Computed values

When a cerium-on-erbium substitution (CeEr) in NaErO2 in #166 (doped with 25% cerium) is calculated with PBEsol, the lattice constant a is 3.405 Å, the lattice constant c is 16.51 Å, the mean distance from the doped site to its 6 nearest neighbours is 2.281 Å and the change in volume per atom is 3.011 %.

When a boron-on-nitrogen substitution (BN) (next to 2 Nb and 4 Ti) in Ti3Nb2C2N3 in #139 (substitution level 1/15) is calculated with r2SCAN, the lattice constant a is 3.079 Å, the lattice constant c is 21.78 Å, the mean distance from the doped site to its 6 nearest neighbours is 2.166 Å and the change in volume per atom is 0.573 %.

We ran r2SCAN on La6NSe3S2 in #12 and found that its lattice constant a is 7.186 Å, its lattice constant b is 12.44 Å and its lattice constant c is 7.323 Å.

We ran r2SCAN on a gold-on-titanium substitution (AuTi) in TiPt8 in #139 (doped with 20% gold) and found that its lattice constant a is 8.342 Å, its lattice constant c is 3.940 Å, its mean distance from the doped site to its 12 nearest neighbours is 2.797 Å and its change in volume per atom is 0.529 %.

When BaCdPBr in #160 is calculated with rev-vdW-DF2, the lattice constant a is 4.428 Å, the lattice constant c is 21.65 Å, the density is 4.888 g/cm³, the mean distance to the nearest neighbour is 2.929 Å and the mean distance from Br to its 3 nearest neighbours is 3.218 Å.

When a cadmium-on-zinc substitution (CdZn) in K2NaZnF6 in #87 (substitution level 1/4) is calculated with PBEsol, the lattice constant a is 5.881 Å, the lattice constant c is 8.449 Å, the mean distance from the doped site to its 6 nearest neighbours is 2.101 Å and the change in volume per atom is 2.551 %.

We ran r2SCAN on a bismuth-on-selenium substitution (BiSe) (site 4 of 4) in MgCd2SSe2 in #8 (substitution level 1/12) and found that its lattice constant a is 15.41 Å, its lattice constant b is 4.297 Å, its lattice constant c is 10.21 Å, its mean distance from the doped site to its 4 nearest neighbours is 2.822 Å and its change in volume per atom is 1.521 %.

We ran r2SCAN on a phosphorus-on-sulfur substitution (PS) (next to 4 Cd) in Cd3Hg2ZnS6 in #156 (substitution level 1/18) and found that its lattice constant a is 4.090 Å, its lattice constant c is 20.36 Å, its mean distance from the doped site to its 4 nearest neighbours is 2.493 Å and its change in volume per atom is -0.133 %.

We ran r2SCAN on a nitrogen-on-oxygen substitution (NO) in Ba2PtInO6 in #225 (substitution level 1/24) and found that its lattice constant a is 8.245 Å, its mean distance from the doped site to its 2 nearest neighbours is 2.036 Å and its change in volume per atom is 0.237 %.

When TiPdZnAl in #216 is calculated with r2SCAN, the lattice constant a is 6.191 Å, the density is 6.903 g/cm³, the mean distance to the nearest neighbour is 2.681 Å and the shortest distance between two atoms is 2.681 Å.

We ran r2SCAN on WC-type TaN and found that its lattice constant a is 2.936 Å, its lattice constant c is 2.885 Å, its density is 15.03 g/cm³, its mean distance to the nearest neighbour is 2.226 Å and its mean distance from Ta to its 6 nearest neighbours is 2.226 Å. As measured, it has a = 2.94, c = 2.89 Å (single crystal, single-crystal XRD). As measured, TaN (phase not stated) has a density of 13.7 g/cm³ (bulk).

We ran PBEsol on an osmium-on-iron substitution (OsFe) in FeRhCu2 in #119 (substitution level 1/8) and found that its lattice constant a is 3.672 Å, its lattice constant c is 7.198 Å, its mean distance from the doped site to its 12 nearest neighbours is 2.592 Å and its change in volume per atom is 0.695 %.

When a cadmium-on-zinc substitution (CdZn) in Sr2ZnO2I2 in #12 (substitution level 1/6) is calculated with HSE06, the lattice constant a is 11.79 Å, the lattice constant b is 4.185 Å, the lattice constant c is 8.533 Å, the mean distance from the doped site to its 2 nearest neighbours is 2.039 Å and the change in volume per atom is 0.497 %.

We ran r2SCAN on a tin-on-aluminum substitution (SnAl) in normal spinel NiAl2O4 (substitution level 1/16) and found that its lattice constant a is 8.137 Å and its mean distance from the doped site to its 6 nearest neighbours is 2.060 Å.

When HfTa5C5 in #12 is calculated with r2SCAN, the lattice constant a is 9.957 Å, the lattice constant b is 4.503 Å and the lattice constant c is 6.283 Å.

We ran r2SCAN on ZrSnS4 in #74 and found that its lattice constant a is 7.341 Å, its lattice constant b is 7.382 Å, its lattice constant c is 10.59 Å, its density is 3.915 g/cm³, its mean distance to the nearest neighbour is 2.563 Å and its mean distance from Zr to its 6 nearest neighbours is 2.585 Å.

When a rhenium-on-silicon substitution (ReSi) in 1T-SiTe2 in #164 (doped with 25% rhenium) is calculated with r²SCAN+rVV10, the lattice constant a is 3.953 Å, the lattice constant c is 5.862 Å, the mean distance from the doped site to its 6 nearest neighbours is 2.652 Å and the change in volume per atom is -5.829 %.

We ran r2SCAN on TiRu3Al2 in #123 and found that its lattice constant a is 3.025 Å and its lattice constant c is 8.956 Å.

When a sulfur-on-carbon substitution (SC) (next to 4 Mo and 2 W) in ordered W0.5Mo0.5C in #44 (substitution level 1/16) is calculated with r2SCAN, the lattice constant a is 2.933 Å, the lattice constant b is 11.40 Å, the lattice constant c is 5.079 Å, the mean distance from the doped site to its 6 nearest neighbours is 2.297 Å and the change in volume per atom is 2.269 %.

We ran r2SCAN on an aluminum-on-gallium substitution (AlGa) (7-fold site) in Ba4Ga2O in #11 (substitution level 1/8) and found that its lattice constant a is 8.125 Å, its lattice constant b is 7.437 Å, its lattice constant c is 8.891 Å, its mean distance from the doped site to its nearest neighbour is 2.591 Å and its change in volume per atom is 0.563 %.

When Hf2TiSnS8 in #156 is calculated with r²SCAN+D3(BJ), the lattice constant a is 3.591 Å and the lattice constant c is 23.38 Å.

We ran r2SCAN on a selenium-on-sulfur substitution (SeS) (site 1 of 3) in GeS2 in #43 (substitution level 1/24) and found that its lattice constant a is 11.14 Å, its lattice constant b is 22.78 Å, its lattice constant c is 7.991 Å, its mean distance from the doped site to its 2 nearest neighbours is 2.356 Å and its change in volume per atom is 0.717 %.

We ran HSE06 on CsBC2F8 in #11 and found that its lattice constant a is 6.080 Å, its lattice constant b is 7.611 Å, its lattice constant c is 8.296 Å, its density is 2.817 g/cm³, its mean distance to the nearest neighbour is 1.516 Å and its β of the conventional cell is 100.9 °. Experimentally, it has a = 5.958, b = 7.628, c = 8.3 Å (X-ray diffraction, on the paper's own axes).

When ZrTi4VN6 in #1 is calculated with r2SCAN, the lattice constant a is 3.032 Å, the lattice constant b is 6.057 Å and the lattice constant c is 6.790 Å.

We ran r2SCAN on a cadmium-on-aluminum substitution (CdAl) in CuAlSTe in #24 (substitution level 1/8) and found that its lattice constant a is 5.665 Å, its lattice constant b is 5.672 Å, its lattice constant c is 11.41 Å, its mean distance from the doped site to its 4 nearest neighbours is 2.650 Å and its change in volume per atom is 1.301 %.

We ran r2SCAN on an arsenic-on-sulfur substitution (AsS) in Sc2GeS in #166 (substitution level 1/7) and found that its lattice constant a is 3.784 Å, its lattice constant c is 19.01 Å, its mean distance from the doped site to its 6 nearest neighbours is 2.707 Å and its change in volume per atom is 0.784 %.

When Rb2CoSe2 in #72 is calculated with r2SCAN (remark: not the ground state), the lattice constant a is 7.177 Å, the lattice constant b is 13.73 Å and the lattice constant c is 6.498 Å.

We ran r2SCAN on a bismuth-on-silicon substitution (BiSi) in Zr6MnSi2 in #189 (doped with 25% bismuth) and found that its lattice constant a is 7.588 Å, its lattice constant c is 3.612 Å, its mean distance from the doped site to its 9 nearest neighbours is 3.017 Å and its change in volume per atom is 3.675 %.

We ran PBEsol on Sr2MnS2F2 in P-4m2 and found that its lattice constant a is 3.886 Å and its lattice constant c is 8.627 Å.

When Te substituting for I (site 1 of 2) in BaSrTl2I6 in R3 (16.7% Te) is calculated with r2SCAN, the lattice constant a is 8.470 Å, the lattice constant c is 23.04 Å, the mean distance from the doped site to its 4 nearest neighbours is 3.255 Å and the change in volume per atom is -5.489 %.

When a manganese-on-tantalum substitution (MnTa) in wolframite-type ScTaO4 in #13 (substitution level 1/8) is calculated with HSE06, the lattice constant a is 4.789 Å, the lattice constant b is 5.649 Å, the lattice constant c is 5.096 Å, the mean distance from the doped site to its 6 nearest neighbours is 1.891 Å and the change in volume per atom is -1.174 %.

When a tin-on-phosphorus substitution (SnP) (site 2 of 2) in BaCoP2O7 in #2 (substitution level 1/8) is calculated with HSE06, the lattice constant a is 5.327 Å, the lattice constant b is 7.357 Å, the lattice constant c is 7.919 Å, the mean distance from the doped site to its 4 nearest neighbours is 1.951 Å and the change in volume per atom is 1.296 %.